First-principles data

Q: What does HSE06@PBE give for a sheet of BSb (+1% biaxial strain in its plane)?
A: The computed lowest direct band-gap energy E_dir is 0.599 eV.

Task: estimate the DFT-LDA result for 2H-WSSe (+2% biaxial strain in the (0001) plane).
Answer: computed lowest direct band-gap energy E_dir 1.393 eV
As measured, WSSe (alloy, P63/mmc) has an optical gap of 1.77 eV (1 layer, micro-photoluminescence peak).

Q: What does r²SCAN give for ScYN2 [R-3m]?
A: The computed lowest direct band-gap energy E_dir is 1.076 eV.

Q: What does HSE06@PBE give for KF [Fm-3m]?
A: The computed lowest direct band-gap energy E_dir is 8.389 eV.
In experiments on it, the band gap is 10.9 eV (rocksalt, 80 K, direct, Γ15(3/2)-Γ1 interband threshold, optical absorption).

Q: What does HSEsol give for wurtzite AlN (-0.8% biaxial strain in the (10-10) plane)?
A: The computed lowest direct band-gap energy E_dir is 5.874 eV.
Measurements on unstrained AlN (adamantine, P63mc) find a band gap of 6.2 eV (300 K).

Task: estimate the LAK result for CO₂ [P6₄22, No. 181].
Answer: computed lowest direct band-gap energy E_dir 7.211 eV

Task: estimate the PBE0@PBE result for Al5GaAs4Sb2 [P1] (-1% biaxial strain in the (100) plane).
Answer: computed lowest direct band-gap energy E_dir 2.186 eV

Task: estimate the PBE0 result for Mg2Sn3O8 [P63mc].
Answer: computed lowest direct band-gap energy E_dir 4.314 eV

Q: What does AM05 give for BeHg₃Zn₂Te₆ [Cm, No. 8] (remark: doubtful: the gap is so narrow that the bands may be crossed or inverted)?
A: The computed lowest direct band-gap energy E_dir is 0.118 eV.

Task: estimate the GLLB-SC result for GaAlO₃ [R3c, No. 161].
Answer: computed lowest direct band-gap energy E_dir 6.122 eV
When GaAlO3 (alloy, R-3c) is measured, the band gap is 6.45 eV (film, XPS energy-loss onset).

Q: What does HSE give for PbHfTa2Se8 [Cm] (on the lattice of PbTiTa2Se8) (remark: doubtful: the step to a band edge, which was taken from another method's bands, may not hold here)?
A: The computed lowest direct band-gap energy E_dir is 0.859 eV.

Task: estimate the GW (G₀W₀@PBEsol) result for cubic WO₃.
Answer: computed lowest direct band-gap energy E_dir 2.278 eV
In the lab, WO3 (P21/c) shows a smallest direct gap of 3.5 eV (direct optical gap, photoelectrochemical).

Task: estimate the r²SCAN result for cubic PbTiO₃ [Pm-3m, No. 221].
Answer: computed lowest direct band-gap energy E_dir 1.924 eV

Q: What does GW (G₀W₀@PBE) give for In3P2As [P3m1]?
A: The computed lowest direct band-gap energy E_dir is 0.837 eV.

Q: What does r²SCAN+D3(BJ) give for ordered SnS₀.₅Se₁.₅ [P3m1, No. 156]?
A: The computed lowest direct band-gap energy E_dir is 1.262 eV.

Q: What does GGA-PBE give for a sheet of BN (+2.25% biaxial strain in its plane)?
A: The computed lowest direct band-gap energy E_dir is 4.494 eV.